Computed values

Compound	Symmetry	experiment	Functional	Calculated band gap [eV]
ZrGeO4	I41/a	-	DFT-HSE06	5.83
InAlO3	C2/m	-	DFT-HSE06	4.31
BaO7S2	#2	-	DD-r2SCANH with spin-orbit coupling	10.57
Be4KN4Y	#125	-	DFT-HSE06	3.35
Ag3AuS2	R-3m	-	r2SCAN+rVV10	1.97
BaI2	Pnma	-	r2SCAN+rVV10	4.19
CoCuF6	#148	-	DFT-HSE06	2.92
Ce2Mn2Zn15	#166	-	DFT-r2SCAN	0.00
C4Mg3N8Tl2	#12	-	DFT-HSE06	2.18
Li2O6TeTh	#84	-	DFT-r2SCAN	3.99
O2Pt	#227	O2Pt (P-3m1): band gap = 1.8 eV (nanostructure, quoted from Jin et al.)	DFT-HSE06	3.57
K2O12P4Sr	#82	-	DFT-HSE06	7.55
Ba2BiPaO6	R-3	-	DFT-HSE06	4.04
InKMn2Te4	#121	-	DFT-HSE06	2.31
Br2IRbTl2	#164	-	r2SCAN+rVV10	2.95
Mn3O4	I41/amd	-	r2SCAN+U+rVV10	1.40
ordered FeSe0.5S1.5	#6	-	DFT-HSE06	1.89
BNa2O3Rb	#59	-	DFT-HSE06	4.45
CdO2Sr	#65	-	DFT-HSE06	2.03
BaPdSi2O6	I4/mmm	-	DFT-HSE06	3.37
C5HfTa4	#166	-	DFT-r2SCAN	0.00
AgCl6Cs2In double perovskite	-	-	an optimally tuned hybrid with spin-orbit coupling	3.97
Ba2HfSe4	Cmce	-	DFT-HSE06	1.35
KS2Y	#166	KS2Y (R-3m): band gap = 4.01 eV (doped, band edge in photoluminescence excitation)	HSEsol	3.18
Mn2NaO6Y	#26	-	DFT-HSE06	2.67
BiIrS	P213	-	DFT-PBE	0.64
NaReO4	I41/a	-	r2SCAN+rVV10	3.97
BrClPt	#2	-	DFT-HSE06	1.99
CrGeRu2	#225	-	DFT-r2SCAN	0.12
CuBe2AlSe4	I-42m	-	DFT-HSE06	3.05
AuCl3K	#12	-	DFT-HSE06	1.36
Cs3CuF6	#12	-	DFT-PBE	1.37